Compound & Symmetry & System & measured & Theory & Result \\
\hline
Ge with 50% Si, doped with 10^18.7 cm⁻³ B, grown at 900 °C & - & - & - & VASP (PBEsol with hybrid band edges) & decimal logarithm of the hole number density per cubic centimetre 18.70; acceptor transition level relative to the VBM 0.0172 eV; supersaturation expressed as a chemical potential difference -0.216 eV \\
InAg$_{3}$F$_{6}$ & #14 & H$_{\mathrm{i}}$ & - & r²SCAN, against HSE06's band edges & deepest defect level measured from the nearest band edge 0.32 eV; donor depth below E$_{c}$ 0.32 eV; acceptor level above the VBM 2.42 eV \\
phenacite-type lithium tungstate & - & - & volume = 13.61 Å³/atom (diffraction) & r2SCAN & average volume per atom 13.5 Å3/atom \\
CuRa$_{2}$O$_{2}$I (10$\bar{1}$4) & #166 & - & - & r²SCAN+rVV10 & E$_{surf}$ 0.42 J/m2 \\
alpha-LiNH2 & I-4 & - & - & r²SCAN+rVV10 & theoretical band-gap energy 3.89 eV \\
Sr$_{3}$H$_{12}$B$_{2}$ & #12 & site: Sr1 & - & PBEsol ΔSCF, scaled to measurement & E$_{abs}$(Ce³⁺, lowest 4f→5d) 2.07 eV \\
In$_{2}$Hg$_{7}$Te$_{10}$ & #115 & - & - & PBE & formation energy per atom -0.18 eV atom⁻¹ \\
zinc selenide & #129 & - & ZnSe (F-43m): electronic permittivity = 5.7 & r2SCAN & r2SCAN electronic dielectric constant 6.31 \\
NiZrSi (2 0 1) & #62 & nonmagnetic calculation & - & r2SCAN & E$_{surf}$ 2.33 J/m2 \\
PbAu$_{2}$Ca$_{2}$ & #127 & - & - & PBE & net magnetic moment μ 0.00 μB per atom \\
RhCe$_{2}$Na$_{2}$As$_{3}$ & #194 & - & - & r²SCAN+rVV10 & average volume per atom 23.1 Å3/atom \\
GaBaGeH & #156 & - & - & r²SCAN+rVV10 & D$_{calc}$ 5.57 g/cc; cohesive energy (E$_{coh}$) 3.55 eV atom⁻¹ \\